Calculated properties

formula; symmetry; system; functional; remark; result; experimental value
CoRh2Se4; C2/m, no. 12; under +5.4% shear between [001] and [010]; HSE06; -; calculated VBM–CBM gap 0.00 eV; -
UFe4Si4; I4/m, no. 87; -; PBEsol; "not the ground state; doubtful"; min. U–1NN distance 2.952 Å; -
FeTi2S4; Fd-3m, no. 227; P = 4 GPa; PET-OMat-S (machine-learned potential); -; V/N 16.7 Å3/atom; -
Co4AuSn5; P4/mmm; -; LDA; -; magnetization M 0.14 μB/atom; -
AgCuAuSn; Pmmm, no. 47; -; r2SCAN; -; "density ρ 11.65 g/cm^3; mean nearest-neighbor separation 2.888 Å; unit-cell parameter a 4.063 Å; b 4.106 Å; unit cell dimension c 4.162 Å; mean Au-site bond distance (CN = 12) 2.906 Å"; -
Ba2Pd3As3; Immm, no. 71; -; PET-OMat-S (machine-learned potential); -; lowest optical-branch frequency at the BZ center (negative for an imaginary mode) -43.42 cm⁻¹; -
C4H10N12O8; C2/c, no. 15; -; r²SCAN+D3(BJ); -; V/N 9.8 Å3/atom; volume = 10.27 Å³/atom (296 K, diffraction)
Mn5Cu; Cmmm, no. 65; -; r2SCAN; -; "aggregate shear-wave velocity V_S 2.744 km s⁻¹; θ_D from elastic constants 375.6 K"; -
MnFe3CoNi; Amm2, no. 38; -; LDA; -; magnetization M 1.72 μB/atom; -
Cu2HfP2; P-3m1, no. 164; (0001)-plane biaxial strain: -1.5%; PBEsol; without LO-TO splitting; maximum zone-center phonon frequency (no LO-TO splitting) 363 cm⁻¹; -
Ba2WAlO6; Fm-3m; -; PET-MAD-S 1.6 (machine-learned potential); without LO-TO splitting; maximum zone-center phonon frequency (no LO-TO splitting) 794 cm⁻¹; -
tetragonal CaTiO3 perovskite; -; -; GLLB-SC; doubtful; average electron effective mass 0.95 m0; -
CrPtPdNi; P2/m, no. 10; (010)-plane biaxial strain: -1.6%; PBEsol; -; "maximum distance from Pt to its first-shell neighbors 2.732 Å; (010) out-of-plane strain 1.576 %"; -
SnClI; Pnma, no. 62; uniaxially strained by -1% along [010]; r²SCAN+rVV10; -; "maximum distance from Sn to its first-shell neighbors 3.072 Å; mean transverse normal strain 0.510 %"; -
RuAgPtNiAl4; Pmmm; -; PBEsol; -; calculated VBM–CBM gap 0.00 eV; -
CoPt3; Pm-3m; spins parallel; r2SCAN; -; magnetization M 0.75 μB/atom; Co0.25Pt0.75 (Pm-3m): saturation moment per atom = 0.61 μB
Ti6Y2N; P-3m1, no. 164; lattice fixed to that of Ti6In2N; HSE06; -; calculated VBM–CBM gap 0.00 eV; -
Nb2MoO8; Cmm2, no. 35; uniaxially strained by -3.6% along [010]; PET-MAD-S 1.6 (machine-learned potential); -; "elastic strain energy 14.71 meV per atom; uniaxial stress (+ tensile, − compressive) -9.264 GPa"; -
Mg5BeS3Se3; P3m1, no. 156; -; PET-MAD-S 1.6 (machine-learned potential); -; "G_VRH 19.63 GPa; E_VRH 52.59 GPa; stiffness matrix element C11 81.48 GPa; stiffness matrix element C12 41.23 GPa; stiffness matrix element C13 37.87 GPa; stiffness matrix element C33 95.52 GPa"; -
WAl3; I4/mmm, no. 139; -; PBEsol; -; calculated VBM–CBM gap 0.00 eV; -
C3H5N9; P-1, no. 2; P = 1.5 GPa; HSE06+D3; -; calculated VBM–CBM gap 4.49 eV; -
Hg2Zn2STe3; Pmmm, no. 47; -; r2SCAN; -; ΔH_f -0.11 eV per atom; -
Cu2MgSnSTe3; Cm, no. 8; lattice fixed to that of Cu2CdSnSTe3; HSE06; -; calculated VBM–CBM gap 0.91 eV; -
Ta8Co; I4/mmm, no. 139; (001)-plane biaxial strain: -1%; r2SCAN; -; "near-Fermi-level density of states (DOS, window half-width ≈ 0.2 eV) 0.812 states/eV per atom; elastic strain energy 3.057 meV per atom; average in-plane stress (tensile positive) -3.023 GPa"; -